Calculated properties

compound  symmetry  system  method  remark  result  expt.
Cu2ZnSiSSe3  P1  -  DFT (r2SCAN)  -  calculated direct band gap 1.342 eV  -
La2MnRu3As4  P-4m2  -  SevenNet-0 (machine-learned potential)  -  V/N 19 A^3/atom  -
Sc2V3Fe  P63/mmc  -  DFT (r2SCAN)  -  near-Fermi-level density of states (DOS, window half-width ≈ 0.4 eV) 1.471 states/eV per atom  -
AgAu2InSb2  P-4m2  -  WC  -  lowest ω_opt(Γ) (< 0 if imaginary) 25.30 1/cm  -
RbAu2PSe4  I222  (001) in-plane biaxial strain of +2.25%  rev-vdW-DF2  -  calculated direct band gap 1.452 eV  -
Co2Sn3Pb  Fmm2  -  DFT-PBEsol  -  V/N 18 A^3/atom  -
1T-PtTe2  -  (0001) in-plane biaxial strain of -1%  revTPSS  -  near-Fermi-level density of states (DOS, window half-width ≈ 0.2 eV) 0.428 states/eV per atom; ⟨vF⟩ 5.352 10⁵ m/s; E_strained − E_unstrained 2.415 meV/atom; direction-averaged in-plane stress σip (positive for tension) -1.571 GPa  -
Eu3Cu3Sb4  I-43d  -  PBE+U  -  largest atomic spin magnetic moment 6.710 μB  -
Ga5Al2P3Sb4  R3m  (0001) in-plane biaxial strain of +3%  DFT (r2SCAN)  -  strain component in the direction normal to (0001) -1.296 %  -
Cu2FeAlO4  P-3m1  -  PET-OMat-S (machine-learned potential)  -  V/N 10 A^3/atom  -
TaW2Co  Fm-3m  -  hybrid DFT (HSE06)  not the ground state  calculated band gap Eg 0.0 eV  -
TiPd3  Pmmn  -  DFT (r2SCAN)  -  unit-cell parameter a 4.434 angstrom; b 5.534 angstrom; unit-cell edge length c 4.854 angstrom; density 10.24 g/cm3; average nearest-neighbor distance ⟨dNN⟩ 2.728 angstrom; shortest Pd–neighbor distance in the first coordination shell 2.724 angstrom  -
TiCoNi2  P4/mmm  +1% biaxial strain in the (001) plane  DFT-PBEsol  -  V/N 11 A^3/atom  -
Ge2Hg2STe3  P4/mmm  -  vdW-DF2  -  near-Fermi-level density of states (DOS, window half-width ≈ 0.2 eV) 0.448 states/eV per atom  -
In3Al2PSb4  C2  -  r²SCAN50  -  calculated direct band gap 3.122 eV  -
Sc3IrRhPb  I4/mmm  ordered, space group I4/mmm, 100% unlike pairs  PET-OMat-S (machine-learned potential)  -  V/N 20 A^3/atom  -
InAl3STe5  Cm  -  hybrid DFT (HSE06)  -  calculated band gap Eg 1.5 eV  -
Pb2MgSe3  Immm  -  EV93  -  calculated direct band gap 1.538 eV  -
Ca4ZnTe5  R-3m  -  vdW-DF-cx  doubtful: it includes the strain energy of another functional's geometry  ΔEf -1.4 eV/atom  -
RuNi3Al4  P4/mmm  -  DFT (r2SCAN)  -  unit-cell parameter a 5.725 angstrom; unit-cell edge length c 2.965 angstrom; density 6.580 g/cm3; average nearest-neighbor distance ⟨dNN⟩ 2.499 angstrom  -
Y5Ti3N8  R-3m  ε_[1-100] = +0.8%, uniaxial  hybrid DFT (HSE06)  -  V/N 12 A^3/atom  -
K5AuP2  R-3m  -  hybrid DFT (HSE06)  -  ΔEf -0.4 eV/atom  -
Sr2Ag2PSb  P-6m2  at p = 1 GPa  DFT (r2SCAN)  -  V/N 26 A^3/atom  -
KSrSb  P63/mmc  -  DFT-PBEsol  -  ΔEf -0.8 eV/atom  -
WNiAl  Cmmm  -  DFT-PBEsol  -  V/N 13 A^3/atom  -
Ti2CoPd2Si4  P-3m1  ε_[11-20] = +1.6%, uniaxial  DFT (LDA)  -  V/N 15 A^3/atom  -
tetragonal SrZrO3  I4/mcm  -  TPSSh  -  calculated direct band gap 4.762 eV  -
hexagonal CsNiF3  -  antiferromagnetic order between adjacent (0001) planes  hybrid DFT (HSE06)  -  calculated direct band gap 6.439 eV; largest atomic spin magnetic moment 1.770 μB  CsNiF3 (P63/mmc): ordered moment 2.26 μB (for Ni, neutron diffraction)
TiMn2Ga  Fm-3m  constrained to the TiRu2Ga lattice  LDA (VWN)  doubtful  net magnetic moment μ 0.7 μB/atom  -
Al5C3N  P63mc  -  DFT-PBEsol  -  V/N 11 A^3/atom  volume 11.22 Å³/atom (diffraction)
MnFe2MgN  P4/mmm  ε_biax = +2% in the (001) plane, all other strains zero  SOGGA  -  net magnetic moment μ 0.9 μB/atom  -
LiLu2NbO6  P21/c  -  r²SCAN+SOC  -  V/N 12 A^3/atom  -